DFT results

GGA-PBE gives Sr2MnPtO6 [Fm-3m] a maximum local magnetic moment of 2.54 μB, a spontaneous magnetization of 0.37 T, a magnitude of the spin polarisation of the Fermi-level density of states of 16 % and a lowest energy among non-FM spin configurations, referenced to FM of 40 meV per magnetic atom. a fit to the RPA's screening (on r²SCAN's bands) predicts that BaB2Se6 [Cmce] has a range-separation parameter μ of 1.20 Å⁻¹. r²SCAN predicts that L21 ScCo2Ga has a D_calc of 7.50 g cm⁻³. r²SCAN gives SmMn6Sn6 [P6/mmm] (remark: 4f moments left out; the magnetic order is undecided) a magnetization M of 1.6 μ_B/atom. In experiments on SmMn6Sn6 (Immm), the saturation moment per atom is 1 μB (2 K, magnetization isotherms). r²SCAN predicts that VFe2Co3H3 [P31m] has a maximum local magnetic moment of 2.44 μB, a spontaneous magnetization of 1.17 T and a magnitude of the spin polarisation of the Fermi-level density of states of 31 %. r²SCAN predicts that NbMn6Ga2Ge4 [P6/mmm] has a D_calc of 7.74 g cm⁻³, an energy relative to competing phases of 73 meV per atom, an energy of cohesion of 3.79 eV per atom and an electronic density of states at the Fermi level N(EF) of 0.40 per eV per atom. HSE06 gives orthorhombic SnSe [Pnma] a calculated band gap of 1.0 eV. As measured, it has a band gap of 0.88 eV (B29). r²SCAN+rVV10 gives CoFeS4 [P21/c] an atomic volume of 13 Å3/atom. r²SCAN gives VCr4GeB2 [I4/mcm] an enthalpy of formation of -0.2 eV per atom. r²SCAN linear response, Monte Carlo gives Ba2TcO4 [I4/mmm] a Néel temperature from linear-response theory of 391 K. r²SCAN predicts that BePdF6 [C2] has a D_calc of 3.48 g cm⁻³, an energy relative to competing phases of 49 meV per atom and an energy of cohesion of 3.76 eV per atom. r²SCAN gives LaZrAs [I4/mmm] a shear modulus μ of 41 GPa and an E of 105 GPa.